We ran PBEsol on orthorhombic PtSi (remark: without LO-TO splitting) and found that its top optical phonon is 410 cm⁻¹.
When NbTaP₂ (space group P6̄m2) is calculated with MACE-MPA-0 (machine-learned potential) (remark: without LO-TO splitting), the top optical phonon is 250 cm⁻¹.
We ran PET-OMAD-S (machine-learned potential) on Al₂InAs₂Sb (space group I4̄m2) (remark: without LO-TO splitting) and found that its top optical phonon is 344 cm⁻¹.
When A15 V3Sb (space group Pm-3n) is calculated with PET-OMAD-S (machine-learned potential) (remark: without LO-TO splitting), the top optical phonon is 276 cm⁻¹.
We ran PET-OMat-S (machine-learned potential) on MgInAlO4 (space group R3m) (remark: without LO-TO splitting) and found that its top optical phonon is 686 cm⁻¹.
We ran PBE on MgLi (space group P6̄m2) (fixed LiPt cell) (remark: without LO-TO splitting) and found that its top optical phonon is 545 cm⁻¹.
When Sn₂CaSb₂ (space group P3̄m1) is calculated with PET-OMat-S (machine-learned potential) (remark: without LO-TO splitting), the top optical phonon is 115 cm⁻¹.
When cristobalite-type BPO₄ (space group I4̄) (+3% equibiaxial strain in (100)) is calculated with PBEsol (remark: without LO-TO splitting), the top optical phonon is 1102 cm⁻¹.
As measured, unstrained BaO2 (I4/mmm) has a highest zone-centre phonon of 843 cm⁻¹ (powder, Raman). We ran PBEsol on tetragonal BaO₂ (space group I4/mmm) (+1.2% equibiaxial strain in (001)) (remark: without LO-TO splitting) and found that its top optical phonon is 922 cm⁻¹.
We ran PET-OMAD-S (machine-learned potential) on NbLiO₂ (space group P6₃/mmc) (remark: without LO-TO splitting) and found that its top optical phonon is 674 cm⁻¹.
When AgCuSn2 (space group P-3m1) is calculated with PBEsol (remark: without LO-TO splitting), the top optical phonon is 207 cm⁻¹.
We ran PBEsol on alpha-quartz BeF₂ (remark: without LO-TO splitting) and found that its top optical phonon is 859 cm⁻¹.